Computed values

Task: estimate the OFR2 result for CuPtPTe₂ (space group Cmc2₁, no. 36) (-2% biaxial strain in the (100) plane).
Answer: density of states within about 0.2 eV of the Fermi level 0.193 states/eV per atom

Task: estimate the DFT (r2SCAN) result for lanthanum molybdenum carbide (La₂Mo₂C₃) (space group C2/m, no. 12) (+3% biaxial strain in the (100) plane, other dimensions held) (remark: doubtful: the average over energy may be far from the value at the Fermi level itself, and can even change the other way).
Answer: density of states within about 0.2 eV of the Fermi level 0.428 states/eV per atom

Q: What does DFT (r2SCAN) give for Mg₅Y intermetallic (space group P4/mmm, no. 123)?
A: The computed band gap is 0.00 eV.

Q: What does GFN1-xTB (tight binding) give for beryllium cadmium telluride (Be₄CdTe₅) (space group I4̄m2, no. 119)?
A: The bulk modulus is 76 GPa.

Task: estimate the DFT-PBEsol result for CuSrSeF (space group P4/nmm, no. 129).
Answer: computed band gap 1.30 eV
In the lab, CuSrSeF (P4/nmm) shows an optical gap of 2.8 eV (at an unstated temperature, by optical transmission, on a film).

Q: What does DFT (r2SCAN) give for elpasolite YbNaCs₂Cl₆ (+2.4% biaxial strain in the (001) plane)?
A: The volume is 31.2 Å³/atom.

Task: estimate the PET-OMAD-S (machine-learned potential) result for TiAl₂ intermetallic (space group I4₁/amd, no. 141) (+2% biaxial strain in the (001) plane).
Answer: volume 16.0 Å³/atom
When unstrained TiAl2 (Cmmm) is measured, the volume is 16.09 Å³/atom (diffraction).

Task: estimate the BKS (force field) result for low quartz (silica).
Answer: volume 12.7 Å³/atom
Experiment gives it a volume of 12.56 Å³/atom (diffraction).

Q: What does RS-DDH give for C₂₀H₈O₂ (space group P2₁/c, no. 14)?
A: The computed band gap is 3.29 eV.

Q: What does DFT-PBEsol give for Hf₄Pt₂In₅ intermetallic (space group P2/m, no. 10)?
A: The computed band gap is 0.00 eV.

Q: What does DD-r2SCANH give for LiClF₆ (space group R3̄, no. 148)?
A: The computed band gap is 6.89 eV.

Task: estimate the EAM (force field) result for Ta2Al3Ti2 (space group R-3m).
Answer: volume 18.2 Å³/atom

Q: What does DFT-PBEsol give for vanadium bismuth oxide (V₂Bi₅O₁₂) (space group C2/m, no. 12) (spins ferromagnetic)?
A: The magnetic moment is 0.05 μB/atom.

Q: What does r2SCAN+D3(BJ) give for CF4 (space group C2/c) (remark: doubtful)?
A: The lattice constant a is 8.354 Å, the lattice constant b is 4.213 Å, the lattice constant c is 8.261 Å and the mean distance to the nearest neighbour is 1.324 Å.
In the lab, it shows a = 8.435, b = 4.32, c = 8.48 Å (diffraction, on the paper's own axes).

Q: What does DFT (r2SCAN) give for Fe₃Co₄Sn₂ intermetallic (space group P3̄m1, no. 164)?
A: The density of states within about 0.2 eV of the Fermi level is 0.445 states/eV per atom, the spin polarisation near the Fermi level is -34.03 % and the largest spin moment on one atom is 3.072 μB.

Task: estimate the SevenNet-l3i5 (machine-learned potential) result for hafnium zirconium niobium oxide (Hf₂ZrNbO₈) (space group C2/m, no. 12).
Answer: formation energy -3.15 eV/atom

Task: estimate the PET-OMAD-S (machine-learned potential) result for ordered Cd₀.₅Zn₀.₅Se (space group Pmc2₁, no. 26).
Answer: formation energy -0.61 eV/atom

Q: What does MS1 give for trigonal barium disilicide (space group P3̄m1, no. 164) (+0.75% biaxial strain in the (11-20) plane)?
A: The density of states within about 0.2 eV of the Fermi level is 0.207 states/eV per atom, the mean Fermi velocity is 5.537 10⁵ m/s, the energy relative to the unstrained cell is 0.890 meV/atom and the mean in-plane stress, positive in tension is 0.866 GPa.

Task: estimate the DFT-PBEsol result for Mn4Co3Ni (space group I4/mmm).
Answer: bulk modulus 205 GPa

Task: estimate the SCAN+rVV10 result for ordered Zn₀.₅Cd₀.₅S₂ (space group P2₁/c, no. 14) (remark: doubtful).
Answer: electron effective mass 0.52 m_e

Task: estimate the DFT (r2SCAN) result for Ca₂ZnSn₂ intermetallic (space group C2/m, no. 12).
Answer: volume 26.4 Å³/atom

Task: estimate the DFT (LDA) result for Sn2Si11C (space group Imm2) (remark: doubtful: it includes the strain energy of another functional's geometry).
Answer: formation energy 0.24 eV/atom

Q: What does PET-OMAD-S (machine-learned potential) give for Au4GeSb3 (space group Pm-3m)?
A: The volume is 21.9 Å³/atom.

Q: What does DFT (r2SCAN) give for Cu2ZnSnSe3Te (space group Cm)?
A: The density of states within about 0.2 eV of the Fermi level is 0.049 states/eV per atom.